Simulation summary

Q: What does r²SCAN give for HfNb3Mo3Al (R3)?
A: The volume is 17.1 A^3/atom.

Q: What does BLYP give for eta2-AlCu?
A: The volume is 14.7 A^3/atom.
When it is measured, the volume is 14.03 Å³/atom (diffraction).

Q: What does r²SCAN give for TiMoN (I4₁md) (-1% uniaxial strain along [110])?
A: The volume is 12.0 A^3/atom.

Q: What does rVV10 give for C₁₂H₄I₄O₂S₄ (P1̄)?
A: The volume is 16.7 A^3/atom.
As measured, C12H4I4O2S4 (P-1) has a volume of 17.76 Å³/atom (300 K, diffraction).

Q: What does GGA-PBEsol give for Mg₃Ni₂PdGa₃ (P6̄) (+1% uniaxial strain along [11-20])?
A: The volume is 14.9 A^3/atom.

Q: What does GGA-PBEsol give for RbBiS₂ (R3̄m)?
A: The volume is 28.0 A^3/atom.

Task: estimate the r²SCAN result for famatinite Cu₃SbS₄ (+0.5% uniaxial strain along [001]).
Answer: volume 19.4 A^3/atom
In the lab, unstrained Cu3SbS4 (I-42m) shows a volume of 19.49 Å³/atom (diffraction).

Task: estimate the DFT-LDA result for Li₂TlICl₂ (I4̄2m).
Answer: volume 24.8 A^3/atom

Q: What does r²SCAN give for RbCrVCl₆ (P3̄1m)?
A: The volume is 28.3 A^3/atom.

Q: What does GGA-PBEsol give for Ti₆MoFe (I4/mmm) (+0.75% uniaxial strain along [001])?
A: The volume is 15.3 A^3/atom.

Q: What does DFT-LDA give for MgZrCo₂ (Fm3̄m)?
A: The volume is 13.6 A^3/atom.

Q: What does r²SCAN give for Cr₄Cd₂CAs (P3̄m1) (remark: not the ground state; doubtful)?
A: The volume is 13.5 A^3/atom.

Q: What does HSE give for TiSi (titanium monosilicide) (Cmmm) (+0.5% uniaxial strain along [001])?
A: The volume is 14.4 A^3/atom.

Task: estimate the rev-vdW-DF2 result for W₃ZrS₈ (P6̄m2).
Answer: volume 18.9 A^3/atom

Q: What does r²SCAN+D3(BJ) give for CSe2 (P42/mnm) (at 2 GPa, started as P41212)?
A: The volume is 25.7 A^3/atom.

Task: estimate the PET-OMat-S (machine-learned potential) result for Ge3SiC2 (Cm) (at 7.5 GPa).
Answer: volume 14.2 A^3/atom

Q: What does MACE-MPA-0 (machine-learned potential) give for Ta₃PdNi₂ (P4/mmm)?
A: The volume is 15.0 A^3/atom.

Task: estimate the r²SCAN result for TiRuRhTl (F-43m).
Answer: volume 15.9 A^3/atom

Q: What does r²SCAN give for Si5C3 (P-4m2)?
A: The volume is 13.3 A^3/atom.

Task: estimate the r²SCAN result for CrS (chromium monosulfide) (P6₃/mmc) (remark: not the ground state; doubtful).
Answer: volume 16.7 A^3/atom
Measurements on it find a volume of 14.81 Å³/atom (diffraction).

Task: estimate the r²SCAN result for Cs₂PbTe₂ (Ibam) (-2.4% biaxial strain in the (001) plane).
Answer: volume 50.0 A^3/atom

Q: What does TM give for LaAlO (P4/nmm)?
A: The volume is 22.0 A^3/atom.

Q: What does HSE give for PtAg₃Au₃In₅ (P3m1)?
A: The volume is 21.9 A^3/atom.

Task: estimate the PET-OMat-S (machine-learned potential) result for Co₃AsO₈ (R3̄m).
Answer: volume 10.6 A^3/atom